* tetragonal Ir5Mg2B2P [P4/mbm, #127]: GGA-PBE magnetic moment per atom 0.00 μB per atom
* tetragonal ferrous chloride [I-42d, #122]: r2SCAN+U mean atomic volume 27.0 Å3/atom [experiment: FeCl2 (R-3m): volume = 21.91 Å³/atom (diffraction)]
* hexagonal Sn6Mn6Mg [P6/mmm, #191]: r²SCAN formation energy from the elements -0.04 eV/atom
* rock-salt CaTe [Fm-3m]: HSE calculated minimum direct band gap 3.53 eV
* tetragonal manganese(II) metaphosphate [I-42m, #121]: r2SCAN, Reuss's bound at 300 K r2SCAN Reuss-averaged bulk modulus at 300 K 20 GPa
* MnB4 [Pnnm]: r²SCAN mean atomic volume 7.2 Å3/atom [experiment: MnB4 (C2/m): volume = 7.33 Å³/atom (diffraction)]
* orthorhombic manganese(II) oxide [Amm2, #38]: r2SCAN+U ρ_calc 4.54 g cm⁻³ [experiment: MnO (rocksalt, Fm-3m): density = 5.45 g/cm³]
* tetragonal Al4IrRh3 [P4/mmm, #123]: r²SCAN magnetic moment per atom 0.00 μB per atom